Crystal & Space group & Case & Theory & Remark & Result & measured \\
\hline
D03-ordered triiron aluminide & - & - & HSE06 & without LO-TO splitting & top zone-centre optical mode 295 cm-1 & - \\
Li3PSe4 & P-43m & - & PBEsol & - & single-crystal elastic constant C44 2.64 GPa; Hill-averaged Poisson ratio 0.294; longitudinal wave speed c$_L$ in a polycrystal 2.451 km s⁻¹; S-wave velocity of the polycrystalline material 1.325 km s⁻¹; Debye characteristic temperature from elastic data 141.3 K & - \\
Pt3Se4Te2 & P3m1 & +1.6% uniaxial strain along [11-20], other dimensions held & OFR2 & - & DOS near E$_F$ (about ±0.2 eV) 0.320 states/eV per atom & - \\
In$_4$Al$_2$NSbAs$_4$ & Pm & - & PBEsol & - & formation energy from the elements -0.1 eV per atom & - \\
Mg$_2$Zn$_3$O$_5$ & I4/mmm & under biaxial strain of +3% in the (001) plane & r2SCAN & - & ε$_{zz}$ (z normal to the (001) plane) -2.598 % & - \\
LaPbSbO$_6$ & P312 & - & PBEsol & - & static dielectric constant ε$_0$ 16 & - \\
Nb$_5$Ga & P2/m & uniaxial strain ∥ [100]: -1.5% & HSE06 & - & mean atomic volume 17 Å3/atom & - \\
CdAlGaSe$_3$Te & P1 & under biaxial strain of +3% in the (100) plane & r2SCAN & - & energy difference ΔE with respect to the unstrained lattice 10.36 meV atom⁻¹; average of the two in-plane principal stresses (tension taken as positive) 1.923 GPa & - \\
Na$_2$CuSbS$_4$ & I$\bar{4}$2m & - & AM05 & - & calculated minimum direct band gap 0.884 eV & - \\
KMgBiBr6 & P312 & - & PBEsol & - & formation energy from the elements -1.4 eV per atom & - \\
Sn$_3$Pb$_3$Si$_2$ & P3m1 & - & LDA & - & softest optical mode frequency at q = 0 (negative if unstable) 22.53 cm-1 & - \\
Ba$_2$Sr$_2$CuPdO$_4$Se$_2$ & I$\bar{4}$m2 & - & HSE06 & - & DOS near E$_F$ (about ±0.4 eV) 0.239 states/eV per atom; G$_{VRH}$ 36.39 GPa; E$_{VRH}$ 93.06 GPa; frequency of the highest optical mode at Γ in the computed cell 545.9 cm-1; Hill-averaged Poisson ratio 0.279; longitudinal wave speed c$_L$ in a polycrystal 4.450 km s⁻¹ & - \\
Ba$_5$La & P4/mmm & - & HSE06 & doubtful: it relaxed to a cell whose proportions differ from the given one's by over 8% & frequency of the highest optical mode at Γ in the computed cell 81.41 cm-1 & - \\
Sn$_3$Se$_4$ & Pbam & - & HISS & doubtful: it relaxed to a cell whose proportions differ from the given one's by over 8% & mean atomic volume 30 Å3/atom & - \\
CaAg$_2$Ge$_2$ & I4/mmm & in the CaNi$_2$Ge$_2$ lattice & optB88-vdW & - & calculated E$_{gap}$ 0.0 eV & - \\
Pd$_2$CuAl$_3$ & P$\bar{3}$m1 & - & rSCAN & - & mean atomic volume 14 Å3/atom & - \\
Al3GaTe4 & Pm-3m & - & PET-MAD-S 1.6 (machine-learned potential) & - & mean atomic volume 25 Å3/atom & - \\
Co9Ni2Ir & P-62m & - & SOGGA11 & - & mean atomic volume 12 Å3/atom & - \\
MnBiSbO$_6$ & P312 & - & r2SCAN & - & net magnetization 0.6 Bohr magnetons per atom & - \\
V$_3$Ag$_4$ & P6/mmm & in the V$_3$Pd$_4$ lattice & r2SCAN & - & ρ$_{ab}$ (phonon-limited, 300 K) 39.53 μΩ·cm; c-axis resistivity due to electron-phonon scattering at room temperature 72.68 μΩ·cm; electron-phonon coupling strength λ 0.679; mean free path of electrons at room temperature 2.747 nm & - \\
PNO & I2$_1$2$_1$2$_1$ & - & PBEsol & - & G$_{VRH}$ 52.99 GPa; E$_{VRH}$ 117.0 GPa; Hill-averaged Poisson ratio 0.104; longitudinal wave speed c$_L$ in a polycrystal 6.694 km s⁻¹; S-wave velocity of the polycrystalline material 4.449 km s⁻¹ & - \\
Fe$_3$Ge & Fm$\bar{3}$m & under biaxial strain of +2% in the (110) plane & LDA & - & net magnetization 1.3 Bohr magnetons per atom & unstrained Fe3Ge (Fm-3m): saturation moment per atom = 1.323 μB (saturation magnetisation) \\
wurtsalt ZnZrN2 & P3m1 & at 10 GPa & r2SCAN & - & ΔV/V$_0$ -4.589 % & - \\
Ni4Cu3 & R3 & on the lattice of Pt4Cu3 & PBEsol & without LO-TO splitting & top zone-centre optical mode 160 cm-1 & - \\
Sc$_2$SnSe$_2$S$_2$ & Cm & - & r²SCAN+SOC & doubtful & conduction-band effective mass 0.43 m₀ & - \\
Ru$_4$NiPdAl$_4$ & Amm2 & uniaxial ε_[001] = -1.5%, ε$_⊥$ = 0 & MACE-MPA-0 (machine-learned potential) & - & softest optical mode frequency at q = 0 (negative if unstable) 42.28 cm-1 & - \\
ScGaTe3 & Cmc21 & - & HSE06+D3(BJ) & - & conduction-band effective mass 0.32 m₀ & - \\
YPb$_2$ & Cmcm & +1.5% biaxial strain in (100), no Poisson relaxation & PET-MAD-S 1.6 (machine-learned potential) & - & energy difference ΔE with respect to the unstrained lattice 4.381 meV atom⁻¹; average of the two in-plane principal stresses (tension taken as positive) 1.586 GPa & - \\
CdAl4O7 & C2/c & - & r2SCAN & - & frequency of the highest optical mode at Γ in the computed cell 926.8 cm-1 & - \\
Cs$_2$AgCl & P4/mmm & - & MGGAC & - & hole eff. mass (directional harmonic avg.) 0.340 m₀ & - \\
Mg$_4$ZnO$_5$ & R$\bar{3}$m & - & r2SCAN & - & conduction-band effective mass 0.41 m₀ & - \\
CaLaRhPt & Amm2 & - & MACE-MPA-0 (machine-learned potential) & - & mean atomic volume 24 Å3/atom & - \\